Computed values

When monoclinic BiInS3 (space group P21/m) (-0.8% biaxial strain in the (010) plane) is calculated with HSE06 hybrid DFT, the computed smallest direct gap is 2.315 eV. Experiment gives BiInS3 (Pnma) a band gap of 1.3 eV (film, 500 nm, optical absorption).